{"compound": "InBNP", "space_group": "P3m1", "method": "LDA", "average volume per atom [Å3/atom]": 13.3}
{"compound": "wurtzite CdS", "space_group": "No. 186", "system": "ε_biax = +1.5% in the (0001) plane", "method": "PBE", "average volume per atom [Å3/atom]": 26.4, "measured": "unstrained CdS (P63mc): volume 25.12 Å³/atom (diffraction)"}